DFT results

Within B3PW91, indium monosulfide (space group P-6m2, #187) is found to have a calculated Eg^dir of 1.880 eV. In the lab, InS (orthorhombic, Pnnm) shows a smallest direct gap of 2.58 eV (single crystal, 10 K, optical absorption).